Calculated properties

[DFT (r2SCAN)] Ag3PS4 (silver orthothiophosphate) (space group P-43n, no. 218): Raman shift of the strongest line = 406 cm⁻¹, area fraction of the most intense Raman line in per cent = 44, scattering efficiency of the most intense Raman band = 3100 ×10⁻⁹ per cm per sr, Raman efficiency summed over all modes = 7100 ×10⁻⁹ per cm per sr, average high-frequency dielectric constant ε_∞ = 6.69
[r2SCAN and r2SCAN+rVV10] Ag2CuTaTe4 (space group P-42m, no. 111) (remark: signs depend on the cell's orientation): electronic contribution to the Pockels coefficient r63 = -0.84 pm/V, electronic contribution to the Pockels coefficient r41 = -0.76 pm/V
[r2SCAN + SOC] GaTaO4 (gallium orthotantalate) (space group Cmmm, no. 65), negative charge carriers (e⁻): maximum PF/τ at 300 K = 3.9 ×10¹⁰ W/(m K² s), maximum PF/τ at 600 K = 14 ×10¹⁰ W/(m K² s), maximum PF/τ at 900 K = 29 ×10¹⁰ W/(m K² s)
[r2SCAN+U] Fe2Ge3O8 (space group C2/m, no. 12), at 300 K: 50% thermal conductivity accumulation frequency at 100 nm grain size = 92 cm⁻¹, 90% thermal conductivity accumulation frequency at 100 nm grain size = 267 cm⁻¹
[r2SCAN+U and HSE06] SrLaFeRuO6 (space group Pc, no. 7) (remark: signs depend on the cell's orientation): piezoelectric charge constant (d11) = -0.8 pC/N, piezoelectric charge constant (d12) = -1.5 pC/N, piezoelectric charge constant (d13) = 1.0 pC/N, piezoelectric charge constant (d15) = 1.0 pC/N, piezoelectric charge constant (d24) = 0.7 pC/N, piezoelectric charge constant (d26) = -2.7 pC/N
[r2SCAN+U and HSE06] MnW(PO4)2 (space group P21/m, no. 11): highest polar LO phonon frequency = 1294 cm⁻¹
[DFT (r2SCAN)] rhombohedral gallium(III) fluoride: pressure derivative of the highest mode frequency = 0.1 cm-1/GPa, Grüneisen parameter of the highest-frequency mode = 0.01, lowest mode Grüneisen parameter γ_i, excluding modes below 50 cm-1 = 0.01, bulk modulus of elasticity = 38 GPa; vs measured: bulk modulus 28 GPa (powder, angle-dispersive X-ray diffraction up to 10 GPa)
[HSE06 + SOC] Al2SnO4 (space group Ama2, no. 40), hole carriers: Seebeck coefficient at 900 K and a carrier concentration of 1e+18 cm⁻³ = 821 uV/K, Seebeck coefficient at 900 K and a carrier concentration of 1e+19 cm⁻³ = 623 uV/K, Seebeck coefficient at 900 K and a carrier concentration of 1e+20 cm⁻³ = 424 uV/K, Seebeck coefficient at 900 K and a carrier concentration of 1e+21 cm⁻³ = 227 uV/K